Formula	Space group	Case	experiment	Theory	Remark	Result
Cd3MgS6Sn2	#99	-	-	rVV10	-	ρ_calc 4.259 g/cm^3; average nearest-neighbor distance 2.658 Å; unit-cell parameter a 5.057 Å; length of lattice vector c 12.07 Å; average S-site bond length (4 nearest neighbors) 2.668 Å
cubic Ba2BiO6Sb	-	-	-	MACE-MPA-0+D3(BJ) (machine-learned potential)	-	arithmetic mean of the Voigt and Reuss shear moduli 58.82 GPa; Hill-averaged Young's modulus 153.4 GPa; second-order elastic constant C11 252.3 GPa; second-order elastic constant C12 69.58 GPa; second-order elastic constant C44 43.47 GPa; VRH Poisson's ratio 0.304
Ag2In2SeTe3	#5	-1.2% biaxial strain in the (001) plane	-	B3LYP	-	calculated minimum vertical band gap 1.277 eV
Hf2WTiO8	Cmm2	-	-	SCAN	-	magnetic moment per atom 0.2 μB per atom
rutile GeO2	#136	-	band gap = 4.68 eV (rutile, 10 K, optical absorption)	r2SCAN	-	calculated minimum vertical band gap 1.881 eV
GaO3Sc	#12	-	-	PBE	-	formation energy from the elements -2.7 eV/atom
Pt3W	#139	-	-	RPBE	-	V/N 16 A^3/atom
O2Sn	#180	-	O2Sn (P42/mnm): volume = 11.97 Å³/atom (diffraction)	PBEsol	-	V/N 23 A^3/atom
Ba2BiTaO6	C2/m	-1.5% biaxial strain in the (100) plane, other dimensions held	-	PBEsol	-	average nearest-neighbor distance 2.147 Å; shortest bond length from Bi to its first coordination sphere 2.296 Å; longest Bi–neighbour distance in the first coordination sphere 2.341 Å
CdHgSTe	#156	+2% biaxial strain in the (0001) plane, other dimensions held	-	HSE06	-	calculated energy band gap 0.0 eV
AuZn	#194	-	-	LAK	-	D(E) averaged from about 0.2 eV below to about 0.2 eV above EF 0.239 states/eV per atom; average vF 11.02 10⁵ m/s
NaNbO2	#194	-	-	PET-OMAD-S (machine-learned potential)	-	second-order elastic constant C44 75.25 GPa
scheelite-type GeO4Zr	-	+0.75% uniaxial strain along [001]	unstrained GeO4Zr (scheelite type, I41/a): a = 4.87, c = 10.57 Å	PBEsol	-	unit-cell parameter a 4.860 Å; length of lattice vector c 10.61 Å; ρ_calc 6.036 g/cm^3; average nearest-neighbor distance 1.840 Å; shortest bond length from O to its first coordination sphere 1.781 Å; longest O–neighbour distance in the first coordination sphere 1.781 Å
Al2CoCu	#225	-	-	PBEsol	-	V/N 12 A^3/atom
BrCsGeI2	#47	+2% biaxial strain in the (001) plane	-	PBEsol	doubtful	average electron effective mass 0.20 m_e
As2GaSn	#166	at 7.5 GPa	-	LDA (VWN)	doubtful	average vF 9.895 10⁵ m/s
vacancy-ordered double perovskite K2TiCl6	Fm-3m	-	volume = 26.08 Å³/atom (diffraction)	PET-OMAD-S (machine-learned potential)	-	V/N 26 A^3/atom
Ga4Al2P5As	Pmm2	-	-	PET-MAD-S 1.6 (machine-learned potential)	-	elastic Debye temperature θD 425.7 K
Sc2Sb2SeSTe4	Imm2	on the lattice of Ga2Sb2SeSTe4	-	PBEsol	-	average nearest-neighbor distance 2.837 Å; average Sc-site bond length (6 nearest neighbors) 2.915 Å
GeHfMn	#189	+1.5% uniaxial strain along [0001]	-	WC	doubtful: the result may owe much to the strain of another method's geometry	D(E) averaged from about 0.2 eV below to about 0.2 eV above EF 0.913 states/eV per atom; spin polarization near EF -42.77 %; largest local magnetic moment (spin contribution) 1.838 Bohr magnetons
CoFe2Ni2Pt3	#25	-	-	AM05	-	magnetic moment per atom 1.3 μB per atom
LiAlZr2Se6	Pmm2	at 2 GPa	-	PBEsol	-	V/N 25 A^3/atom
Ni2PdPtSi4	#6	-	-	PET-OMat-S (machine-learned potential)	-	V/N 14 A^3/atom
As3Ga2In2N	#6	+1% biaxial strain in the (100) plane, other dimensions held	-	PBEsol	-	ΔE vs. the undeformed cell 2.106 meV/atom; mean biaxial stress (tension positive) 1.588 GPa
WSe3	P4/nmm	-	-	r2SCAN	-	V/N 35 A^3/atom
InN4Sc2Y	#139	-	-	PBEsol	-	energy relative to the I-4m2 ordering 21.14 meV/atom
CrGeTe3	-	two-dimensional (2D) nanosheet, +2.4% biaxial strain in its plane	-	HSEsol	-	electron affinity 4.4 eV
Al4CuIr2Ni	#65	+1.2% uniaxial strain along [010]	-	PET-OMat-S (machine-learned potential)	-	V/N 13 A^3/atom
AgAl3	P4/mmm	on the lattice of CoAl3	-	PBE	doubtful	Drude plasma energy ħω_p along the c axis 7.964 eV; ρλ along the c-axis 9.795 10⁻¹⁶ Ω m²
AgTlSe2	P3m1	-	-	r2SCAN	-	D(E) averaged from about 0.2 eV below to about 0.2 eV above EF 0.238 states/eV per atom; average vF 2.700 10⁵ m/s
MnPPt	#189	-	-	MACE-MPA-0 (machine-learned potential)	-	V/N 14 A^3/atom
L12 Rh3Ta	-	-	-	PBEsol	-	second-order elastic constant C44 209.9 GPa; VRH Poisson's ratio 0.258; speed of sound (longitudinal, polycrystalline) 6.029 km s⁻¹; transverse acoustic velocity vT in polycrystalline form 3.445 km s⁻¹; elastic Debye temperature θD 470.4 K